Computed values

DFT-LDA predicts that Al4C2Ge (space group R3m, #160) (P = 3 GPa) has a computed electronic band gap of 0.0 eV. GW (G0W0@PBE) predicts that tin disulfide (space group I-42d, #122) has a computed electronic band gap of 2.6 eV. As measured, SnS2 (P-3m1) has a band gap of 2.2 eV (n-type). GW (G0W0@PBEsol) predicts that YAlGa4N6 (space group Cm, #8) has a computed electronic band gap of 3.1 eV. GFN1-xTB (tight binding) gives ordered Zr0.25Ti0.75O2 (space group C222, #21) (uniaxial strain ∥ [001]: -1%) a computed electronic band gap of 1.7 eV. HSE03 predicts that Pb3SnTi2O9 (space group P4mm, #99) ((001)-plane biaxial strain: -1.5%) has a computed electronic band gap of 2.7 eV. PBE0@PBE predicts that GeBi2Sb2Se7 (space group P3m1) (+4.5% shear strain between [1-100] and [0001]) (remark: doubtful: the step to a band edge, which was taken from another method's bands, may not hold here) has a computed electronic band gap of 0.7 eV. HSE06 hybrid DFT predicts that Janus SnSSe has a computed electronic band gap of 1.4 eV. As measured, SnSSe (alloy, P-3m1) has a band gap of 1.59 eV (nanostructure, diffuse reflectance). HSE06@PBE predicts that ZnWO4 (space group P2/c) has a computed electronic band gap of 4.8 eV. HSE06@PBE gives Ag2HfWO6 (space group C2, #5) a computed electronic band gap of 2.9 eV. HSE06@PBE predicts that Mg2CdCaTe4 (space group Cm, #8) has a computed electronic band gap of 2.5 eV. optB88-vdW predicts that Au2In (space group P63/mmc) has a computed electronic band gap of 0.0 eV. DFT-LDA gives Zr3Cu2Zn (space group Fd-3m, #227) (P = 9 GPa) a computed electronic band gap of 0.0 eV. DFT (PBE) gives K4NaCl5 (space group C2/m) (+2% biaxial strain in the (001) plane) a computed electronic band gap of 4.9 eV. HSE06@PBE gives ordered Hf0.5Zr0.5O2 (space group Pc, #7) a computed electronic band gap of 5.9 eV. DFT (PBE) gives Sn5OS4 (space group I4/mmm, #139) a computed electronic band gap of 0.0 eV. optB88-vdW gives TiSi2O6 (space group C222, #21) ((100)-plane biaxial strain: -2.25%) a computed electronic band gap of 4.2 eV.